Computed values

Crystal; Symmetry; System; Method; Result; expt.
HfSnO4; Pmma, orthorhombic; -; r2SCAN meta-GGA; electron effective mass m* 0.76 m0; -
titanium monoaluminide (TiAl); R-3m, rhombohedral; -; DFT (PBEsol); "density of states N(E) averaged over approximately E_F ± 0.2 eV 1.084 states/eV per atom; ⟨v_F⟩ 2.882 10⁵ m/s; ΔE (vs. P-6m2 phase) 64.10 meV per atom"; -
Zn2GaIn3O8; R-3m, rhombohedral; +2.4% biaxial strain in the (0001) plane; PET-OMat-S (machine-learned potential); "strain energy 10.90 meV per atom; mean in-plane stress (negative in compression) 5.489 GPa"; -
dibismuth tritelluride (Bi2Te3); -; 2D slab; HSE06+D4; electron affinity 4.40 eV; -
Zn5S3Se2; R3m, rhombohedral; +1% uniaxial strain along [1-100]; Stillinger-Weber (force field); "strain energy 0.553 meV per atom; axial stress under uniaxial loading (tensile positive) 0.854 GPa"; -
Mo2S3Te; P3m1, trigonal; -; GLLB-SC; computed bandgap energy 0.35 eV; -
BaSrHfTiO6; Pmmm, orthorhombic; -2% uniaxial strain along [001]; PBE0+D3(BJ); computed bandgap energy 4.65 eV; -
RuSe2; Pnnm; on the lattice of FeSe2; DFT (PBEsol); lowest Γ-point phonon frequency excluding acoustic modes (imaginary reported as negative) 127.1 cm⁻¹; -
ZrTiH2; Pmmm, orthorhombic; +1% biaxial strain in the (010) plane; DFT (PBEsol); average volume per atom 11.4 A^3/atom; -
CuAgAl2Se4; I-4, tetragonal; -1% biaxial strain in the (001) plane; DFT (PBEsol); average volume per atom 22.6 A^3/atom; -
lanthanum yttriate (LaYO3); P3m1, trigonal; +4.5% biaxial strain in the (10-10) plane; MACE-MPA-0+D3(BJ) (machine-learned potential); "strain energy 13.77 meV per atom; mean in-plane stress (negative in compression) 3.435 GPa"; -
Sn2SSe; Pmn2_1, orthorhombic; -2% biaxial strain in the (010) plane; HSEsol; computed bandgap energy 0.65 eV; -
Na5LiF6; C2/m, monoclinic; -1% uniaxial strain along [100]; PET-MAD-S 1.6 (machine-learned potential); "strain energy 0.292 meV per atom; axial stress under uniaxial loading (tensile positive) -0.812 GPa"; -
HgZnGaSb2; P2/m, monoclinic; -; DFT (PBE); average volume per atom 26.7 A^3/atom; -
LaMgSi; I4_1md, tetragonal; -; DFT-LDA; ΔE_f -0.43 eV per atom; -
NaKHgTe2; P-4m2, tetragonal; on the lattice of NaAgHgTe2; DFT (PBEsol); "mean NN distance 2.861 angstrom; average distance from the K site to its 8 nearest neighbors 3.172 angstrom"; -
Ge5Si9; R3m; -; PET-MAD-S 1.6 (machine-learned potential); lowest Γ-point phonon frequency excluding acoustic modes (imaginary reported as negative) 45.62 cm⁻¹; -
Mn5Ni4Zn3O16; P-4m2; -; PBE+U; "unit-cell edge length a 6.001 angstrom; unit-cell edge length c 8.430 angstrom"; -
YNbO4; Cmmm; -; DFT (PBEsol); ΔE_f -3.13 eV per atom; -
Ga2PAs; P3m1, trigonal; +1.5% biaxial strain in the (0001) plane; PBE0@PBE; computed bandgap energy 2.03 eV; unstrained GaP0.5As0.5 (alloy, F-43m): band gap 2.05 eV
beta-SnS; Cmcm; -; DFT-LDA; average volume per atom 22.2 A^3/atom; SnS (Pnma): volume 24.31 Å³/atom (diffraction)
SnGe2SiO8; C2, monoclinic; -; DFT (PBEsol); average volume per atom 15.3 A^3/atom; -
ZrHfSiN; R3m, rhombohedral; -; PET-MAD-S 1.6 (machine-learned potential); average volume per atom 15.3 A^3/atom; -
NaLiTa2O6; Fm-3m, cubic; -; DFT (PBEsol); "isotropic shear modulus μ (Hill approximation) 112.5 GPa; E_VRH 286.1 GPa; second-order elastic constant C11 478.6 GPa; second-order elastic constant C12 73.71 GPa; second-order elastic constant C44 74.28 GPa"; -